First-principles data

crystal  space group  theory  result  lab value
BaSnTe<sub>2</sub>  No. 123  r²SCAN+rVV10  mean Bader charge (Ba) 1.37 e; mean Bader charge (Sn) 0.72 e; mean Bader charge (Te) -1.04 e  -
Cu<sub>2</sub>Ag<sub>7</sub>  No. 139  r2SCAN meta-GGA  mean interband ε2 from 800 to 2500 nm 3.3  -
Ba2Rh5As4  Fmmm  r2SCAN meta-GGA  colour CIELAB (L*) 73; colour CIELAB (a*) 1; colour CIELAB (b*) 2; colour CIELAB (C*) 2  -
Sc2ZrRu3Si3  Amm2  r2SCAN meta-GGA  plasma frequency 3.17 eV; rms Fermi velocity 4.74 ×10⁵ m/s; resistivity times mean free path 24.1 ×10⁻¹⁶ Ω m²; lowest plasma frequency 1.46 eV; highest plasma frequency 5.04 eV; resistivity times mean free path along best axis 9.89 ×10⁻¹⁶ Ω m²  -
lead tungstate-III  No. 14  r2SCAN meta-GGA  mean Bader basin volume (Pb) 21.3 Å³; mean Bader basin volume (W) 9.1 Å³; mean Bader basin volume (O) 13.5 Å³  -
InSbO<sub>3</sub>  No. 160  r2SCAN meta-GGA  volume 15.8 Å³/atom  -
natron (Na<sub>2</sub>CO<sub>3</sub>·10H<sub>2</sub>O)  -  r²SCAN+rVV10  formation energy -1.21 eV/atom  formation enthalpy = -4083 kJ/mol for Na2CO3(H2O)10 (monoclinic, 298 K)
Hg<sub>5</sub>I<sub>2</sub>  No. 12  r²SCAN+rVV10  formation energy -0.15 eV/atom  -
YCr<sub>4</sub>Al<sub>8</sub>  No. 139  r2SCAN meta-GGA  mean Bader basin volume (Y) 16.1 Å³; mean Bader basin volume (Cr) 16.8 Å³; mean Bader basin volume (Al) 15.9 Å³  -
Ti<sub>3</sub>W  No. 63  r2SCAN meta-GGA  reflectance (450 nm) 47 %; reflectance (550 nm) 48 %; reflectance (633 nm) 53 %; reflectance (650 nm) 55 %  -
Sr3Pd8Bi  R3m  r2SCAN meta-GGA  resistivity times mean free path along worst axis 40.2 ×10⁻¹⁶ Ω m²  -
Ag<sub>4</sub>Zn<sub>2</sub>Ga<sub>5</sub>  No. 12  r2SCAN meta-GGA  formation energy 0.04 eV/atom  -
Co3Rh3Pt2  Pmmm  r2SCAN meta-GGA  volume 13.4 Å³/atom  -
Sr4CaAu2O8  I4/mmm  r2SCAN meta-GGA  electron mass (in the ab plane) 0.44 m_e; electron mass (along c) 3.2 m_e  -
C<sub>15</sub>H<sub>18</sub>O<sub>3</sub>S<sub>2</sub>  No. 9  r²SCAN+rVV10  energy above hull 212 meV/atom; cohesive energy 4.68 eV/atom; density 1.44 g/cm³  -
LaCo  No. 166  r²SCAN+rVV10  resistivity times mean free path along worst axis 60.2 ×10⁻¹⁶ Ω m²; spin polarisation of current 7 %  -
Ni<sub>6</sub>RhZn  No. 123  r2SCAN meta-GGA  mean Bader basin volume (Ni) 10.9 Å³; mean Bader basin volume (Rh) 14.3 Å³; mean Bader basin volume (Zn) 10.6 Å³  -
Gd<sub>2</sub>Co<sub>2</sub>Al  No. 71  r2SCAN meta-GGA  mean Bader basin volume (Gd) 18.7 Å³; mean Bader basin volume (Co) 20.7 Å³; mean Bader basin volume (Al) 17.3 Å³  -
CH<sub>3</sub>LaO<sub>7</sub>S  No. 78  r²SCAN+rVV10 shifted to the HSE06 gap  refractive index at long wavelengths 1.66; electronic permittivity 2.74; refractive index at 589 nm 1.67; birefringence at long wavelengths 0.023; birefringence at 589 nm 0.025; Abbe number 66  -
Rb<sub>8</sub>I<sub>4</sub>Br<sub>3</sub>  No. 12  r²SCAN+rVV10  electrons outside the atoms per formula unit 0.48  -
NaY<sub>3</sub>F<sub>10</sub>  No. 225  HSE06 hybrid DFT  computed band gap 8.70 eV  -
dinickel boride  No. 12  r2SCAN meta-GGA  permittivity at 633 nm (ε1) -5.5; permittivity at 633 nm (ε2) 21  -
kalsilite-type KFeSiO<sub>4</sub>  -  r²SCAN+U  mean Bader charge (K) 0.88 e; mean Bader charge (Fe) 1.89 e; mean Bader charge (Si) 3.32 e; mean Bader charge (O) -1.52 e  -
Hf<sub>2</sub>MnCo<sub>3</sub>  No. 194  r2SCAN meta-GGA  computed band gap 0.00 eV  -
Rb<sub>2</sub>VS<sub>3</sub>  No. 63  r²SCAN+rVV10  hole mass (along c) 9.4 m_e  -
AlB2-type hafnium diboride  -  r2SCAN meta-GGA  shear modulus 252 GPa; Young's modulus 570 GPa; Poisson ratio 0.13; density 11.2 g/cm³; hydrostatic bulk modulus 256 GPa; universal anisotropy index 0.15  shear modulus = 223 GPa (ceramic), Young's modulus = 480 GPa (hexagonal), Poisson's ratio = 0.12 (298 K), density = 11.21 g/cm³, bulk modulus = 282 GPa (powder, radial X-ray diffraction under pressure)
Sc<sub>2</sub>ZrIn  No. 119  r2SCAN meta-GGA  formation energy -0.30 eV/atom  -
Fe<sub>5</sub>O<sub>3</sub>F<sub>7</sub>  No. 5  HSE06 hybrid DFT  computed band gap 1.38 eV  -
D023 MgAg3  I4/mmm  r2SCAN meta-GGA  plasma frequency 7.46 eV; rms Fermi velocity 12.8 ×10⁵ m/s; resistivity times mean free path 11.8 ×10⁻¹⁶ Ω m²; lowest plasma frequency 6.20 eV; highest plasma frequency 8.02 eV; resistivity times mean free path along best axis 10.4 ×10⁻¹⁶ Ω m²  -
PuP<sub>4</sub>O<sub>12</sub>  No. 2  r2SCAN meta-GGA  net magnetic moment 0.24 μB/atom  -
Mn<sub>2</sub>NbSe<sub>6</sub>  No. 12  r²SCAN+rVV10  nearest neighbours (Mn–Se) 2.47 Å; nearest neighbours (Nb–Se) 2.58 Å  -
LaYAc2O6  P21/c  r2SCAN meta-GGA  field gradient Vzz (La) 8.07 ×10²¹ V/m²; field gradient's asymmetry (La) 0.37; quadrupole coupling size (La) 40.2 MHz; highest NQR line (La) 8.50 MHz; field gradient Vzz (Y) -3.70 ×10²¹ V/m²; field gradient's asymmetry (Y) 0.94  -